Simulation summary

hexagonal Ca$_{3}$BO$_{3}$As (space group P6$_{3}$/mmc, hexagonal) by r2SCAN => cell volume per atom 17 Å^3/atom
orthorhombic Sn$_{2}$NiY$_{3}$(101) slab (space group Pnma, orthorhombic) by r2SCAN+rVV10 => surface energy per unit area 1.1 J/m2
YPt7Ge2 (space group I4/mmm) by anisotropic Eliashberg theory in PBEsol => anisotropic Eliashberg T$_{c}$ 0.0 K
orthorhombic VLuO$_{3}$ (space group Pnma, orthorhombic) by a symmetry test for piezoelectricity => largest squared coupling factor of the longitudinal thickness mode 0.0 %, maximum longitudinal piezoelectric coefficient d$_{33}$ 0.0 pC/N, absolute value of the piezoelectric charge constant d$_{33}$ along the c axis 0.0 pC/N, largest e$_{33}$ over all crystal orientations 0.00 C m⁻², maximum e$_{31}$,f 0.00 C m⁻², maximum piezoelectric voltage constant g$_{33}$ 0.0 mV m/N
trigonal IrFeSrO$_{6}$ (space group P312, trigonal) by Boltzmann equation in r2SCAN => fractional contribution of intermode tunnelling to κ$_{ph}$ at room temperature from the phonon Boltzmann equation in r2SCAN 3.00 %, r2SCAN average phonon linewidth-to-frequency ratio at room temperature 1.7 %
trigonal CrHoTeO$_{6}$ (space group P-31c, trigonal) by r2SCAN+U+rVV10 with the gap of HSE06, with independent particles => k (film, λ = 248 nm) 0.12, refractive index n of the film at 248 nm 2.26
orthorhombic NiBa$_{3}$O$_{4}$ (space group Pbam, orthorhombic) by HSE06 => calculated lowest direct bandgap 1.79 eV, calculated E$_{g}$ (with SOC) 1.70 eV
orthorhombic Ga$_{2}$Ta$_{4}$C (space group Pbam, orthorhombic) by r2SCAN => shear modulus μ 119 GPa, Young modulus 298 GPa
monoclinic ZnHg$_{2}$Se$_{3}$ (space group Cc, monoclinic) by HSE06 => calculated lowest direct bandgap 0.57 eV, calculated E$_{g}$ (with SOC) 0.46 eV
trigonal PtRb$_{2}$C$_{2}$(11-20) slab (space group P-3m1, trigonal) by r2SCAN => surface energy per unit area 0.4 J/m2
tetragonal ZnNi$_{4}$La$_{2}$Ge$_{3}$ (space group P4mm, tetragonal) by PBEsol => E$_{f}$ -0.6 eV atom⁻¹
orthorhombic TaGaBr$_{8}$(101) slab (space group Cmcm, orthorhombic) by r2SCAN => surface energy per unit area 0.0 J/m2
tetragonal AlCd$_{2}$CuS$_{4}$ (space group I-4, tetragonal) by AMSET without the carriers' screening of phonons (r2SCAN's bands fitted to HSE06's, with spin-orbit coupling) => electron mobility at 600 K (AMSET) 75 cm²/Vs, AMSET power factor at 600 K and optimal electron doping 3.9 μW/(cm K²), thermoelectric power from AMSET for 10¹⁹ electrons/cm³ at 600 K -197 μV K⁻¹, maximum n-type thermoelectric figure of merit at 600 K for an assumed κ$_{L}$ 0.20, AMSET-calculated n-type mobility at 600 K along the axis with the second-highest mobility 76 cm²/Vs, polar optical phonon scattering rate of electrons in the pure crystal at 600 K 96.7 per ps
monoclinic Ge$_{4}$SiSe$_{6}$ (space group Cc, monoclinic) by r2SCAN, static, by perturbation theory => max. static d$_{eff}$ (all polarizations parallel) 29.60 pm/V, powder-averaged static SHG coefficient 14.61 pm/V
cubic InAu$_{4}$Sc (space group F-43m, cubic) by r2SCAN => maximum phonon frequency ω$_{max}$ at the Gamma point (no NAC) 230 1/cm, wavenumber of the softest optical phonon -57 1/cm
KIn2Sb2 (space group C2/m) by r2SCAN+rVV10 => ω$_{p}$,mid/ω$_{p}$,max (principal values) 0.62, fraction of incident solar radiation absorbed by a flat surface 60 %, daylight transmittance at a film thickness of 200 nm 0.00 %, Q$_{LSP}$ (−ε′/ε″) at 555 nm 0.00, R(555 nm) 38 %, reflectivity difference ΔR between polarisations at λ = 555 nm 10 points
beta-Mo$_{2}$HfO$_{8}$ by HSE06, on the structure from r2SCAN => HSE06 electronic dielectric constant 4.19
trigonal ZnPt$_{3}$Hf$_{2}$(11-20) slab (space group P-3m1, trigonal) by r2SCAN => E$_{vac}$ − E$_{F}$ 4.2 eV
cubic Tc$_{3}$V$_{4}$Ta (space group Im-3m, cubic) by r2SCAN => volumetric mass density 10.04 g/cc, energy relative to the most stable decomposition products 93 meV per atom, E$_{coh}$ 6.02 eV atom⁻¹, total DOS at the Fermi energy 0.40 per eV per atom
hexagonal Rh$_{2}$CrTiB$_{2}$ (space group P-62m, hexagonal) by r2SCAN (remark: the magnetic order is undecided) => total magnetic moment per atom 0.1 Bohr magnetons per atom
fcc Pr(111) slab (space group Fm-3m, cubic) by r2SCAN+rVV10 => surface energy per unit area 1.0 J/m2
YCuSb2 (space group P4/nmm) by r2SCAN+rVV10 => bulk modulus 79 GPa
InAsSe (space group C2/m) by vdW-DF-cx => cell volume per atom 25 Å^3/atom
orthorhombic SnZnN$_{2}$(110) slab (space group Pna2$_{1}$, orthorhombic) by r2SCAN+rVV10 => E$_{vac}$ − E$_{F}$ 5.1 eV [experiment: SnZnN2 (Pna21): work function = 4.04 eV (film, (001) face, UPS)]